Simulation summary

Calculations on GaAu3La2 (Pmm2, orthorhombic) (lattice parameters set to Sr2Au3Ga values) with r²SCAN+rVV10 yield a density of states within about 0.2 eV of the Fermi energy of 0.641 states/eV per atom. With SCAN, we obtain for Ti6RhTe2 (P-62m) an average volume per atom of 17.7 Å³/atom. Calculations on AlCuMo2 (I4/mmm, tetragonal) (lattice parameters set to V2CuAl values) with LDA (VWN) yield a theoretical energy band gap of 0.00 eV. Calculations on Hg3CdRh2 (Cmmm, orthorhombic) with HSE06 hybrid DFT yield a theoretical energy band gap of 0.00 eV. Calculations on Mo3Co (Immm, orthorhombic) (uniaxial strain ∥ [001]: +1%, transverse dimensions constant) with EAM (force field) yield a strain energy of 1.308 meV atom⁻¹ and a σ_uniaxial (tensile > 0) of 2.797 GPa. Calculations on SnW3S6Se2 (P3m1, trigonal) with rVV10 yield an E_f of -0.55 eV per atom. Calculations on MnCd2I2Cl4 (C2/m, monoclinic) with HSE06 hybrid DFT yield a net magnetization of 0.56 μB per atom. With HSE06+D3(BJ), we obtain for Al2N (R-3m) an average volume per atom of 10.5 Å³/atom. Calculations on black orthorhombic PbCsI3 (under biaxial strain of +1% in the (001) plane) with MACE-MPA-0 (machine-learned potential) yield an average volume per atom of 49.2 Å³/atom. Measurements on unstrained PbCsI3 (Pnma) find a volume of 44.51 Å³/atom (295 K, diffraction). With MACE-MPA-0 (machine-learned potential), we obtain for GaCu2Ag (P4/mmm, tetragonal) an average volume per atom of 14.3 Å³/atom. With GGA-PBEsol, we obtain for AlYSc2N4 (P3m1, trigonal) (lattice parameters set to Sc2InAlN4 values) a theoretical smallest valence-to-conduction band gap at the same k-point of 2.900 eV. Calculations on B2 RuAl (Pm-3m) (-3% uniaxial strain along [111]) with r2SCAN meta-GGA yield a bulk resistivity at room temperature of 6.7 μΩ·cm. Measurements on unstrained RuAl (Pm-3m) find a resistivity of 14.3 μΩ cm (polycrystal, 300 K, van der Pauw). With GGA-PBEsol, we obtain for W5Mo3 (Pm) an E_f of 0.10 eV per atom. Calculations on FeAg2SiS4 (Fmm2, orthorhombic) with HSE06 hybrid DFT yield a maximum local spin moment of 3.562 Bohr magnetons. Calculations on LaLi2KP2 (P-3m1, trigonal) with GW (G0W0@PBE) yield a theoretical energy band gap of 1.60 eV. With HSEsol+SOC, we obtain for Ni2ZrLaGe2 (P-3m1, trigonal) a theoretical energy band gap of 0.00 eV. Calculations on WMo3N2 (Pmm2, orthorhombic) (+1% [001] uniaxial strain) with GGA-PBEsol yield a density of states within about 0.2 eV of the Fermi energy of 0.380 states/eV per atom, a strain energy of 1.784 meV atom⁻¹ and a σ_uniaxial (tensile > 0) of 4.785 GPa. Calculations on CaOF (C2/m) with HSE06 hybrid DFT yield a theoretical energy band gap of 5.81 eV. Calculations on Zr4LiAg (P4/mmm) with HSE06 hybrid DFT yield a density of states within about 0.4 eV of the Fermi energy of 0.519 states/eV per atom and a maximum zone-centre phonon frequency ω_max of the modelled cell of 375.6 cm^-1. With GGA-PBEsol, we obtain for Ta2Na2SeS3 (P3m1, trigonal) a lowest zone-centre optic mode frequency (negative when imaginary) of 39.26 cm^-1, a relative permittivity εr (electronic contribution, averaged over directions) of 11.10 and a n_avg (long-wavelength limit, mean over directions) of 3.331. Calculations on CoLaPoO6 (P312, trigonal) (+4.5% equibiaxial strain in (0001), other strain components zero) with GGA-PBEsol (remark: doubtful) yield a low-frequency dielectric constant of 27.2. With HSE06 hybrid DFT, we obtain for Mg3Zn2O5 (R-3m) (-0.8% biaxial strain in the (0001) plane) a theoretical smallest valence-to-conduction band gap at the same k-point of 4.779 eV. With GGA-PBEsol, we obtain for Sc2C3N6 (C2/m, monoclinic) a transverse elastic wave velocity in the polycrystal of 4.419 km/s and a Debye temperature ΘD from the average sound velocity of 666.6 K. Calculations on NiRhIrZr (Pmmm, orthorhombic) with DFT-LDA yield an average volume per atom of 14.1 Å³/atom. Calculations on Ga3AlAs2Sb2 (Pmm2) with r2SCAN meta-GGA yield an E_f of -0.33 eV per atom. With SG4, we obtain for Ga2InAs2Sb (Cm, monoclinic) an E_f of -0.11 eV per atom. With DFT-LDA, we obtain for TiNb2Fe2Pd (I4mm) (remark: doubtful: it includes the strain energy of another functional's geometry) an E_f of -0.29 eV per atom. Calculations on Y2LaO4I (P4/mmm, tetragonal) with GGA-PBEsol yield a GH of 20.94 GPa, a modulus of elasticity (Hill average) of 56.60 GPa, an elastic tensor component C11 of 174.8 GPa, an elastic tensor component C12 of 59.02 GPa and an elastic tensor component C13 of 22.05 GPa. With GGA-PBEsol, we obtain for RuCo8 (I4/mmm) an elastic tensor component C44 of 166.6 GPa, a maximum local spin moment of 1.601 Bohr magnetons, a νH of 0.273, a polycrystalline longitudinal sound velocity of 6.199 km/s, a transverse elastic wave velocity in the polycrystal of 3.463 km/s and a Debye temperature ΘD from the average sound velocity of 519.9 K. With optB88-vdW, we obtain for Ca6LaSr3Ba2 (I4mm, tetragonal) an average volume per atom of 43.8 Å³/atom. With r2SCAN meta-GGA, we obtain for PdNiSi4 (R-3m) a density of states within about 0.2 eV of the Fermi energy of 0.314 states/eV per atom. With r²SCAN+rVV10, we obtain for Sn3Ge3Se2Te4 (Cm, monoclinic) (pressurized to 1.5 GPa) (remark: without LO-TO splitting) a highest phonon wavenumber at q = 0 (without LO–TO splitting) of 173 cm^-1.